Simulation summary

monoclinic ZnMg3Cl8 [C2, no. 5] by DFT (PBEsol) -> density ρ 2.000 g/cc, mean nearest-neighbour distance 2.311 Å, lattice parameter β (conventional cell) 90.06 °, mean bond length at the Zn site for 4-fold coordination 2.264 Å, mean bond length at the Mg site for 4-fold coordination 2.349 Å
trigonal TiMoSiC3 [P3m1, no. 156] by HISS -> average volume per atom 11.8 A^3/atom
tetragonal SnCuPd2 [I4/mmm, no. 139], (010) biaxial strain, ε = -1.5% by WC -> calculated E_g 0.00 eV
D022 VPt3 [I4/mmm] by AM05 -> total magnetic moment per atom 0.09 μB per atom [observed: saturation moment per atom 0.025 μB (4.2 K, high-field magnetization to 150 kOe)]
rhombohedral BiMgNa [R-3m, no. 166] by DFT (r2SCAN) -> average volume per atom 29.9 A^3/atom
WNi2Al [P4/mmm] by DFT (PBEsol) -> formation enthalpy -0.30 eV atom⁻¹
rhombohedral OsThH6 [R-3m, no. 166], under 2 GPa by DFT (r2SCAN) -> total (electronic + ionic) dielectric constant 42.5
orthorhombic GaIn4As5 [Imm2, no. 44] by optB88-vdW (remark: doubtful: it includes the strain energy of another functional's geometry) -> formation enthalpy -0.25 eV atom⁻¹
trigonal RhLi2O2F [P-3m1, no. 164] by SCAN+rVV10 -> average volume per atom 8.9 A^3/atom
orthorhombic Sn2PtCdO6 [Cmmm, no. 65], uniaxially strained by +0.75% along [001] by hybrid DFT (HSE06) (remark: doubtful) -> calculated E_g 0.26 eV
tetragonal FeMn2Ti3 [P4/mmm, no. 123], biaxially strained by +3% in the (001) plane, cell otherwise fixed by PET-OMat-S (machine-learned potential) -> strain energy 26.76 meV atom⁻¹, average of the two in-plane principal stresses (tension taken as positive) 10.12 GPa
rhombohedral AlIn2Sc2N5 [R3m, no. 160] by r²SCAN+D3(BJ) -> total (electronic + ionic) dielectric constant 34.6
ZnHfO3 [Pnma] by DFT (r2SCAN) -> formation enthalpy -2.81 eV atom⁻¹
trigonal Zn2Cd4Se5Te [P3m1, no. 156], under 0.5 GPa by DFT (r2SCAN) -> calculated E_g 0.34 eV
orthorhombic NbSi [Cmcm, no. 63] by PET-OMAD-S (machine-learned potential) -> Hill shear modulus 82.13 GPa, modulus of elasticity (Hill average) 212.2 GPa, Poisson's ratio (Hill) 0.292, polycrystalline longitudinal elastic wave velocity v_l 6.488 km/s, v_t (polycrystal) 3.519 km/s, θ_D from elastic constants 472.5 K
orthorhombic Al2InZnSr [Imm2, no. 44] by WC -> density of states within about 0.2 eV of the Fermi energy 0.246 states/eV per atom
VS [P-6m2] by PET-OMAD-S (machine-learned potential) -> K_0 174 GPa
AlNbO4 [F-43m], at 6 GPa by DFT (PBEsol) -> calculated smallest direct gap 5.259 eV
alpha-quartz GeO2 [P3121] by M05 -> calculated smallest direct gap 6.597 eV [observed: band gap 6.6 eV (hexagonal, quartz type)]
trigonal AlGa4InP6 [P3m1, no. 156] by PET-OMat-S (machine-learned potential) -> lowest q = 0 optical phonon frequency ν_opt (minus sign if imaginary) 43.49 1/cm
rhombohedral Ca2SbBr [R-3m, no. 166], in the Sr2SbBr lattice by DFT (r2SCAN) -> mean nearest-neighbour distance 3.263 Å, mean bond length between the Ca site and its 6 nearest neighbours 3.348 Å
rhombohedral AuIr3Sr2 [R-3m, no. 166] by DFT (r2SCAN) -> formation enthalpy -0.36 eV atom⁻¹
orthorhombic Fe3Sr2O5 [Cmmm, no. 65] by PET-OMat-S (machine-learned potential) -> Hill shear modulus 41.48 GPa, modulus of elasticity (Hill average) 107.7 GPa, Poisson's ratio (Hill) 0.298, polycrystalline longitudinal elastic wave velocity v_l 5.449 km/s, v_t (polycrystal) 2.924 km/s, θ_D from elastic constants 398.9 K
cubic IrPd7 [Fm-3m, no. 225] by HISS -> density of states within about 0.2 eV of the Fermi energy 0.935 states/eV per atom
CuPt-ordered GaAlAs2 [R3m], at 1 GPa by PET-OMAD-S (machine-learned potential) -> average volume per atom 22.5 A^3/atom
tetragonal Al2Ag2La [I4/mmm, no. 139], uniaxially strained by +1% along [110] by DFT-LDA -> density of states within about 0.2 eV of the Fermi energy 0.618 states/eV per atom, strain energy 0.400 meV atom⁻¹, stress along the uniaxial loading direction (positive for tension) 0.668 GPa
Na2CuBi [Cmcm] by DFT (PBEsol) -> formation enthalpy -0.16 eV atom⁻¹
IrSnTe4 [C2/m], +1.5% uniaxial strain along [001] by DFT (r2SCAN) -> cell length a 13.31 Å, cell length b 4.078 Å, length of lattice vector c 7.343 Å, density ρ 7.908 g/cc, mean nearest-neighbour distance 2.728 Å, shortest Sn nearest-neighbour distance 2.958 Å
LiZrNO [Pmmn] by DFT (PBEsol) -> density ρ 4.941 g/cc, mean nearest-neighbour distance 2.142 Å, cell length a 3.200 Å, cell length b 4.302 Å, length of lattice vector c 6.258 Å, mean bond length between the Zr site and its 6 nearest neighbours 2.167 Å
Heusler SnPd2Sc, uniaxially strained by +2% along [001] by DFT (PBEsol) -> intrinsic resistivity at 300 K 53.5 micro-ohm cm [observed: unstrained SnPd2Sc (Fm-3m): resistivity 86.38 μΩ cm (polycrystal, 300 K, ac van der Pauw four-probe)]
tetragonal AgIrCa2C [P4/mmm, no. 123] by PET-OMat-S (machine-learned potential) -> average volume per atom 20.6 A^3/atom
rhombohedral WS2, under 2 GPa by HSE06+D3(BJ) -> calculated E_g 1.22 eV [observed: WS2 (3R, R3m) at ambient pressure: optical gap 2.07 eV]